DFT results

SiI4 in Pa-3 was studied in rVV10, where its calculated band gap equals 2.29 eV.

Within B3LYP, wurtz-stannite AgCd₂GaS₄ is found to have a calculated band gap of 2.32 eV. Measurements on it find a band gap of 2.28 eV (single crystal, 297 K, optical absorption edge).